Simulation summary

Crystal  Symmetry  System  Theory  Result  experiment
ordered W0.75Mo0.25S2  Imm2, orthorhombic  under biaxial strain of +2.25% in the (010) plane  PBE+D3(BJ)  a 3.224 Å; lattice constant b 24.05 Å; unit-cell parameter c 5.584 Å; density 6.935 g/cm3; mean NN distance 2.419 Å; distance from sulfur to the closest atom in its first coordination shell 2.413 Å  -
Sn8S3Se3Te2  Pm, monoclinic  [100] axis strained uniaxially by +3%  rev-vdW-DF2  a 4.732 Å; lattice constant b 4.143 Å; unit-cell parameter c 23.05 Å; density 5.651 g/cm3; mean NN distance 2.749 Å; distance from selenium to the closest atom in its first coordination shell 2.770 Å  -
Cu7In3  C2  +2% uniaxial strain along [010]  DFT-PBE  a 9.277 Å; lattice constant b 4.895 Å; unit-cell parameter c 7.278 Å; density 8.679 g/cm3; mean NN distance 2.643 Å; distance from indium to the closest atom in its first coordination shell 2.669 Å  -
Ge2Au2Te5  P-3m1, trigonal  [1-100] axis strained uniaxially by -0.8%  rev-vdW-DF2  a 4.171 Å; unit-cell parameter c 15.25 Å; density 8.462 g/cm3; mean NN distance 2.887 Å; distance from tellurium to the closest atom in its first coordination shell 2.830 Å; distance from tellurium to the furthest atom in its first coordination sphere 3.213 Å  -
Cr4Nb2Si5  Ibam, orthorhombic  -  DFT-PBE  a 7.504 Å; lattice constant b 15.78 Å; unit-cell parameter c 4.860 Å  -
B4NPAs2  Pmm2, orthorhombic  -  PBE+D3(BJ)  a 3.126 Å; lattice constant b 6.916 Å; unit-cell parameter c 5.461 Å; density 3.349 g/cm3; mean NN distance 1.727 Å  -
Zn2SnGeN4  Pc, monoclinic  under biaxial strain of -1% in the (010) plane  DFT-PBE  a 5.345 Å; lattice constant b 6.721 Å; unit-cell parameter c 5.642 Å; density 6.195 g/cm3; mean NN distance 1.961 Å; distance from zinc to the closest atom in its first coordination shell 2.025 Å  -
Hf2ZrO6  I4/mmm  at 8 GPa  DFT-r2SCAN  a 3.540 Å; unit-cell parameter c 15.02 Å; density 9.603 g/cm3; mean NN distance 2.164 Å; distance from oxygen to the closest atom in its first coordination shell 2.162 Å; distance from oxygen to the furthest atom in its first coordination sphere 2.177 Å  -
Ge2SnMgO4  P4mm  at 3 GPa  rVV10  a 3.793 Å; unit-cell parameter c 8.233 Å; density 4.939 g/cm3; mean NN distance 2.077 Å; distance from germanium to the closest atom in its first coordination shell 2.111 Å; distance from germanium to the furthest atom in its first coordination sphere 2.124 Å  -
Ti2PtPdSi2  Pmn2_1, orthorhombic  under biaxial strain of +2% in the (100) plane  DFT-r2SCAN  a 3.712 Å; lattice constant b 6.471 Å; unit-cell parameter c 7.514 Å; density 8.343 g/cm3; mean NN distance 2.499 Å; distance from silicon to the closest atom in its first coordination shell 2.424 Å  -
W2CoB2  Immm, orthorhombic  under an applied pressure of 6 GPa  DFT-PBEsol  a 3.147 Å; lattice constant b 4.504 Å; unit-cell parameter c 7.011 Å; density 14.98 g/cm3; mean NN distance 2.083 Å; distance from tungsten to the closest atom in its first coordination shell 2.312 Å  W2CoB2 (Immm): a = 3.177 Å (quoted experimental cell, on the paper's own axes)
PbSnSTe  Pmm2, orthorhombic  -  DFT-PBEsol  a 4.310 Å; lattice constant b 6.135 Å; unit-cell parameter c 4.408 Å; density 6.916 g/cm3; mean NN distance 2.926 Å  -
SrNbO3  Pm-3m  at 10 GPa  DFT-PBEsol  a 3.955 Å; density 6.135 g/cm3; mean NN distance 2.141 Å; average distance from the Nb site to its 6 nearest neighbors 1.977 Å  SrNbO3 (cubic perovskite, Pm-3m) at ambient pressure: a = 4.02 Å
CaAu2Si2  I4/mmm, tetragonal  under an applied pressure of 6 GPa  DFT (LDA)  a 4.196 Å; unit-cell parameter c 9.833 Å; density 9.404 g/cm3; mean NN distance 2.529 Å; average distance from the Au site to its 4 nearest neighbors 2.486 Å  CaAu2Si2 (ThCr2Si2 type, I4/mmm) at ambient pressure: a = 4.32, c = 10.02 Å (single crystal, X-ray diffraction)
moissanite-6H (SiC)  -  -  DFT-PBEsol  a 3.080 Å; unit-cell parameter c 15.12 Å; density 3.216 g/cm3; mean NN distance 1.886 Å; distance from silicon to the closest atom in its first coordination shell 1.885 Å; distance from silicon to the furthest atom in its first coordination sphere 1.895 Å  a = 3.073, c = 15.118 Å (6H), density 3.21 g/cm³ (6H)
HfSnGe2O8  I-4, tetragonal  [001] axis strained uniaxially by +0.8%  DFT-PBEsol  a 4.825 Å; unit-cell parameter c 10.67 Å; density 7.627 g/cm3; mean NN distance 1.837 Å; distance from hafnium to the closest atom in its first coordination shell 2.094 Å; distance from hafnium to the furthest atom in its first coordination sphere 2.268 Å  -
ZnTiWO6  Cm, monoclinic  [100] axis strained uniaxially by -1%  DFT (LDA)  a 9.401 Å; lattice constant b 3.705 Å; unit-cell parameter c 6.370 Å; density 6.429 g/cm3; mean NN distance 1.821 Å; distance from oxygen to the closest atom in its first coordination shell 1.747 Å  -
Nd2CrAl3  P6_3/mmc, hexagonal  -  DFT-PBE  a 9.359 Å; unit-cell parameter c 7.256 Å  -
CdPbSSe  R3m, rhombohedral  under biaxial strain of +0.8% in the (0001) plane  DFT-PBEsol  a 4.100 Å; unit-cell parameter c 19.71 Å; density 7.476 g/cm3; mean NN distance 2.817 Å; distance from selenium to the closest atom in its first coordination shell 2.837 Å; distance from selenium to the furthest atom in its first coordination sphere 3.009 Å  -
BiNbO4  Cmmm, orthorhombic  -  DFT-PBEsol  a 7.172 Å; lattice constant b 7.265 Å; unit-cell parameter c 3.215 Å; density 7.253 g/cm3; mean NN distance 2.032 Å; distance from oxygen to the closest atom in its first coordination shell 1.932 Å  BiNbO4 (phase not stated): density 7.297 g/cm³ (from XRD lattice parameters)
La2ScGaO6  Fm-3m, cubic  under an applied pressure of 15 GPa  DFT-PBEsol  a 7.705 Å; density 7.095 g/cm3; mean NN distance 2.060 Å; distance from lanthanum to the closest atom in its first coordination shell 2.724 Å; distance from lanthanum to the furthest atom in its first coordination sphere 2.724 Å; relative volume change -6.753 %  -
Eu2ZnGa6Pb4  I4/mmm, tetragonal  -  PBE+U  a 4.735 Å; unit-cell parameter c 30.34 Å  -
PbSb2O6-type SrSb2O6  -  [0001] axis strained uniaxially by -1%  DFT-PBEsol  a 5.313 Å; unit-cell parameter c 5.325 Å; density 5.448 g/cm3; mean NN distance 2.065 Å; distance from oxygen to the closest atom in its first coordination shell 2.006 Å; distance from oxygen to the furthest atom in its first coordination sphere 2.006 Å  unstrained SrSb2O6 (P-31m): a = 5.272, c = 5.366 Å
CuO  Fm-3m  at 16 GPa  DFT-PBEsol  a 4.085 Å; density 7.751 g/cm3; mean NN distance 2.042 Å; distance from oxygen to the closest atom in its first coordination shell 2.042 Å; distance from oxygen to the furthest atom in its first coordination sphere 2.042 Å; relative volume change -6.351 %  CuO (tenorite, C2/c) at ambient pressure: density 6450 kg/m³
Mo4S4Se3Te  P3m1, trigonal  under biaxial strain of +1.5% in the (0001) plane  PBE+D3(BJ)  a 3.285 Å; unit-cell parameter c 24.86 Å; density 6.264 g/cm3; mean NN distance 2.472 Å; distance from sulfur to the closest atom in its first coordination shell 2.411 Å; distance from sulfur to the furthest atom in its first coordination sphere 2.423 Å  -
NbWTe4  P-6m2, hexagonal  under biaxial strain of -1% in the (0001) plane  rev-vdW-DF2  a 3.578 Å; unit-cell parameter c 14.03 Å; density 8.405 g/cm3; mean NN distance 2.771 Å; distance from tungsten to the closest atom in its first coordination shell 2.748 Å; distance from tungsten to the furthest atom in its first coordination sphere 2.748 Å  -
ordered Si0.5Ge0.5  Pmma, orthorhombic  [001] axis strained uniaxially by -2.4%  DFT-PBEsol  a 3.953 Å; lattice constant b 3.964 Å; unit-cell parameter c 5.419 Å; density 3.940 g/cm3; mean NN distance 2.381 Å; distance from germanium to the closest atom in its first coordination shell 2.399 Å  -
rhombohedral GeTe  -  [0001] axis strained uniaxially by +1.2%  DFT-PBEsol  a 4.152 Å; unit-cell parameter c 10.61 Å; density 6.297 g/cm3; mean NN distance 2.825 Å; distance from germanium to the closest atom in its first coordination shell 2.825 Å; distance from germanium to the furthest atom in its first coordination sphere 3.149 Å  unstrained GeTe (rhombohedral, R3m): a = 4.164, c = 10.69 Å (298 K, hexagonal axes); unstrained GeTe (rhombohedral, low-temperature, R3m): density 6.2 g/cm³ (experimental density)
SrPbTi2O6  Fm-3m  -0.75% uniaxial strain along [111]  DFT-PBE  a 7.901 Å; density 6.552 g/cm3; mean NN distance 2.137 Å; distance from oxygen to the closest atom in its first coordination shell 1.975 Å; distance from oxygen to the furthest atom in its first coordination sphere 1.975 Å; mean transverse strain ε_trans 0.189 %  -
Bi8Te9  R-3m, rhombohedral  under biaxial strain of -1% in the (0001) plane  r2SCAN+D3(BJ)  a 4.369 Å; unit-cell parameter c 106.9 Å; density 7.948 g/cm3; mean NN distance 3.084 Å; distance from tellurium to the closest atom in its first coordination shell 3.049 Å; distance from tellurium to the furthest atom in its first coordination sphere 3.256 Å  unstrained Bi8Te9 (R-3m): a = 4.425 Å (powder XRD)
WReS2Se2  P3m1, trigonal  -  PBE+D3(BJ)  a 3.182 Å; unit-cell parameter c 12.48 Å; density 8.982 g/cm3; mean NN distance 2.441 Å  -
In5AlN6  R3  -2.4% biaxial strain in the (0001) plane  DFT-PBE  a 5.920 Å; unit-cell parameter c 17.25 Å; density 6.519 g/cm3; mean NN distance 2.041 Å; distance from nitrogen to the closest atom in its first coordination shell 1.912 Å; distance from nitrogen to the furthest atom in its first coordination sphere 2.162 Å  -